Calculated properties

crystal  symmetry  case  theory  remark  highest phonon wavenumber at q = 0 (without LO–TO splitting) [1/cm]  measured
hexagonal Li3P  -  (0001) plane strained biaxially by +2%  revPBE+D3(BJ)  without LO-TO splitting  565  -
GeSe  -  sheet, +3% biaxial strain in its plane  PBEsol  without LO-TO splitting  242  -
Pb3SSe2  P-3m1, No. 164  -  MACE-MPA-0 (machine-learned potential)  without LO-TO splitting  225  -
4H-Ge  -  -  GFN1-xTB (tight binding)  without LO-TO splitting  228  Ge (diamond, Fd-3m): highest zone-centre phonon 300.6 cm⁻¹ (Raman)
Al2InBi3  P6/mmm  -  PET-OMat-S (machine-learned potential)  without LO-TO splitting  159  -
SnSi5C6  P3m1, No. 156  -  PBE  without LO-TO splitting  908  -
Cr2PAs  Pmn2_1, No. 31  -  MACE-MPA-0 (machine-learned potential)  without LO-TO splitting  319  -
B2 MgTl  -  (001) plane strained biaxially by -0.75%  PET-MAD-S 1.6 (machine-learned potential)  without LO-TO splitting  150  -
P2S5  Fdd2  -  MACE-MPA-0 (machine-learned potential)  doubtful: it relaxed to a cell whose proportions differ from the given one's by over 8%; without LO-TO splitting  692  -
AgInTe2  P-4m2, No. 115  P = 1 GPa  PBE  without LO-TO splitting  169  AgInTe2 (I-42d) at ambient pressure: highest zone-centre phonon 168 cm⁻¹ (far-infrared reflectivity)
Hf4S7Se  R3m  -  PET-MAD-S 1.6 (machine-learned potential)  without LO-TO splitting  327  -
InN  F-43m, No. 216  -  PBEsol  without LO-TO splitting  456  InN (F-43m): highest zone-centre phonon 457 cm⁻¹ (film, Raman scattering)
WSSe  P-6m2  -1.6% biaxial strain in the (0001) plane  PET-MAD-S 1.6+D3(BJ) (machine-learned potential)  without LO-TO splitting  424  WSSe (Janus 2H-type monolayer, P3m1): highest zone-centre phonon 423 cm⁻¹ (monolayer, 10 K, Raman)
Hf2ZrSSe5  P3m1, No. 156  (0001) plane strained biaxially by +0.8%  MACE-MPA-0+D3(BJ) (machine-learned potential)  without LO-TO splitting  297  -
RuVSi4  P4/mmm  -  SevenNet-0 (machine-learned potential)  without LO-TO splitting  370  -
Nb4CrN5  I4/mmm, No. 139  -  PET-OMat-S (machine-learned potential)  not the ground state; without LO-TO splitting  568  -
alpha-MgCl2  R-3m  -  MACE-MPA-0+D3(BJ) (machine-learned potential)  without LO-TO splitting  325  -
HfZrSe4  P-3m1, No. 164  (0001) plane strained biaxially by +2.25%  PBE+D3(BJ)  without LO-TO splitting  245  -
Bi2S3  R-3m, No. 166  (0001) plane strained biaxially by -0.75%  PET-MAD-S 1.6+D3(BJ) (machine-learned potential)  without LO-TO splitting  278  -
AlVC2  R3m, No. 160  -  PBE  without LO-TO splitting  805  -
Al3P2As  P3m1, No. 156  -  LDA  without LO-TO splitting  442  -
rock-salt CdTe  Fm-3m  -  PBE  without LO-TO splitting  71  CdTe (F-43m): highest zone-centre phonon 141 cm⁻¹ (Raman scattering)
rock-salt TiC  Fm-3m  +1% uniaxial strain along [001]  PBEsol  without LO-TO splitting  544  -
MgGeO3  R32, No. 155  -  PBE  without LO-TO splitting  684  MgGeO3 (R-3): highest zone-centre phonon 719 cm⁻¹ (powder, 293 K, Raman spectroscopy)
2H-Ag  -  -  GFN1-xTB (tight binding)  without LO-TO splitting  163  -
La2O2Se  P-3m1, No. 164  (10-10)-plane biaxial strain: +1%, cell clamped out of plane  PBEsol  without LO-TO splitting  380  -
YMnBi2  I4/mmm, No. 139  -  MACE-MPA-0 (machine-learned potential)  without LO-TO splitting  173  -
beta-GaS  -  (0001) plane strained biaxially by +1.5%  r2SCAN+D3(BJ)  without LO-TO splitting  357  unstrained GaS (β, P63/mmc): highest zone-centre phonon 360.6 cm⁻¹ (single crystal, 298 K, A1g, highest Raman-active mode, Raman scattering)
YOI  P4/nmm, No. 129  at the lattice parameters of BiOI  PBE+D3(BJ)  without LO-TO splitting  477  -
HgS  P6_3mc, No. 186  -  PET-MAD-S 1.6 (machine-learned potential)  without LO-TO splitting  279  HgS (P3121): highest zone-centre phonon 342 cm⁻¹ (Raman and infrared spectroscopy)
NaHS  P21/m  +3.6% shear strain between [001] and [010]  PBEsol  without LO-TO splitting  2499  -
Mg2CdZnO4  P3m1, No. 156  (11-20) plane strained biaxially by +2.4%  PBE  without LO-TO splitting  578  -